Calculated properties

Q: What does DFT (LDA) give for GaP [R-3m] (+1.5% isotropic strain within the (0001) plane)?
A: The volume per atom is 21 Å3/atom.
When unstrained GaP (F-43m) is measured, the volume is 20.24 Å³/atom (diffraction).

Task: estimate the DFT-PBE result for LaFeS3 [R3m] (pressurized to 4.5 GPa).
Answer: volume per atom 18 Å3/atom